Computed values

Q: What does HSE give for ordered ScAgCuIn₀.₅Ga₀.₅ (P4̄m2, no. 115) (SL with (m, n) = (1, 1))?
A: The density of states within about 0.4 eV of the Fermi level is 0.287 states/eV per atom, the shear modulus (Hill average) is 34.42 GPa, the Young's modulus (Hill average) is 92.37 GPa, the Poisson's ratio (Hill average) is 0.342, the longitudinal speed of sound in a polycrystal is 4.382 km/s and the transverse speed of sound in a polycrystal is 2.148 km/s.

Measurements on SnS (herzenbergite, Pnma) find a density of 5.22 g/cm³.
Task: estimate the r²SCAN+rVV10 result for stannous sulfide (SnS) (P2₁/m, no. 11).
Answer: lattice constant a 4.253 Å, lattice constant b 4.016 Å, lattice constant c 5.979 Å, density 5.161 g/cm³, mean distance to the nearest neighbour 2.624 Å and β of the conventional cell 108.2 °

Q: What does TPSS give for Ti₆ZnSn (P4/mmm, no. 123) (SL with (m, n) = (1, 1)) (remark: doubtful: it includes the strain energy of another functional's geometry)?
A: The formation energy is -0.22 eV/atom.

Task: estimate the vdW-DF2 result for a sheet of SnGeTe2 (two layers, parallel, Sn over Te) (remark: doubtful).
Answer: ionization energy 4.79 eV

Q: What does BLYP give for Ti₂Ru₃Bi₂ (R3m, no. 160)?
A: The hole mass (harmonic mean over directions) is 0.691 m_e.

Task: estimate the MACE-MPA-0 (machine-learned potential) result for ordered Hf₀.₅Zr₀.₅NiSiGe (Pm, no. 6) (SL with (m, n) = (2, 2)).
Answer: bulk modulus 123 GPa

Task: estimate the BEEF-vdW result for TiNbCoNiCu₂ (P3m1, no. 156) (SL with (m, n) = (1, 1)).
Answer: formation energy -0.05 eV/atom

Q: What does GGA-PBEsol give for Mg₂Zn₂Cd₂S₄TeSe (Cm, no. 8) (SL with (m, n) = (1, 1))?
A: The hole mass (harmonic mean over directions) is 0.292 m_e.

Task: estimate the LDA result for FeNiZn4Cd2 (P4/mmm).
Answer: density of states within about 0.4 eV of the Fermi level 0.545 states/eV per atom, spin polarisation near the Fermi level -30.66 % and largest spin moment on one atom 2.033 μB

Task: estimate the r²SCAN+D3(BJ) result for TaSeS (R3̄m, no. 166) (SL with (m, n) = (2, 2)).
Answer: density 7.671 g/cm³, mean distance to the nearest neighbour 2.529 Å, lattice constant a 3.423 Å, lattice constant c 37.38 Å, mean distance from Se to its 3 nearest neighbours 2.580 Å and mean distance from S to its 3 nearest neighbours 2.477 Å

Task: estimate the MACE-MPA-0 (machine-learned potential) result for CuNiO₂ (Pmmm, no. 47) (SL with (m, n) = (3, 3)).
Answer: volume 11.1 Å³/atom

Q: What does GAM give for VCoSiGe (Pmm2, no. 25) (SL with (m, n) = (1, 1))?
A: The formation energy is -0.49 eV/atom.

Task: estimate the evGW0@r²SCAN result for LaYAl2O6 (P4/mmm) (2 + 2 superlattice).
Answer: calculated band gap 4.95 eV

Q: What does r²SCAN give for Mo3W3Ge2 (R32) (1 + 1 superlattice)?
A: The volume is 15.2 Å³/atom.

Task: estimate the SG4 result for NiGe2 (Pnnm).
Answer: density of states within about 0.4 eV of the Fermi level 0.379 states/eV per atom

Task: estimate the GGA-PBEsol result for CoNiPt2 (Pmmm) (2 + 2 superlattice).
Answer: mean distance from Co to its 12 nearest neighbours 2.631 Å

Q: What does GGA-PBEsol give for ordered Hf₀.₅Zr₀.₅TiGe (P4mm, no. 99) (SL with (m, n) = (1, 1))?
A: The density of states within about 0.4 eV of the Fermi level is 0.791 states/eV per atom.

Task: estimate the PET-OMAD-S (machine-learned potential) result for Nb6TeS (F4132) (2 + 2 superlattice).
Answer: shear modulus (Hill average) 75.90 GPa, Young's modulus (Hill average) 197.7 GPa, Poisson's ratio (Hill average) 0.302, longitudinal speed of sound in a polycrystal 5.511 km/s, transverse speed of sound in a polycrystal 2.934 km/s and elastic Debye temperature 380.5 K

Q: What does MS0 give for ordered MgSn₀.₅Ge₀.₅O₃ (C2/m, no. 12) (SL with (m, n) = (1, 1))?
A: The onset of strong absorption (10 per μm) is 4.580 eV, the reflectance at 589 nm is 10.83 %, the refractive index at 589 nm is 1.981, the extinction coefficient at 589 nm is 0.000, the refractive index at 193 nm is 2.173 and the extinction coefficient at 193 nm is 0.451.

In the lab, Rb2MnCl4 (I4/mmm) shows a density of 2.96 g/cm³ (K2NiF4 type, pycnometry) and a = 5.049, c = 16.172 Å (X-ray powder diffraction).
Task: estimate the GGA-PBEsol result for dirubidium manganese tetrachloride (Rb₂MnCl₄) (I4/mmm, no. 139) (remark: not the ground state).
Answer: density 3.067 g/cm³, mean distance to the nearest neighbour 2.707 Å, lattice constant a 4.991 Å, lattice constant c 15.99 Å and mean distance from Cl to its nearest neighbour 2.492 Å

Q: What does rVV10 give for a two-dimensional structure of germanium monophosphide (GeP) (parallel-stacked bilayer, P on top of P)?
A: The calculated smallest direct gap is 1.341 eV.

Task: estimate the PET-OMat-S (machine-learned potential) result for Zr₃AlC (Pm3̄m, no. 221).
Answer: formation energy -0.56 eV/atom

Q: What does v2-sregTM give for CaCoSn (P4/nmm, no. 129)?
A: The calculated band gap is 0.00 eV.

Task: estimate the HSE result for PbGe₅ (P2₁/m, no. 11).
Answer: calculated band gap 0.00 eV